Ru (ruthenium metal), uniaxial strain ∥ [11-20]: +3% by rev-vdW-DF2 => volume 13.9 Å³ per atom; vs measured: unstrained Ru (P63/mmc): volume 13.55 Å³/atom (diffraction)
Zn<sub>2</sub>CdMgTeS<sub>3</sub> [Cm, No. 8] by DFT-PBEsol (remark: doubtful) => static dielectric constant 9.6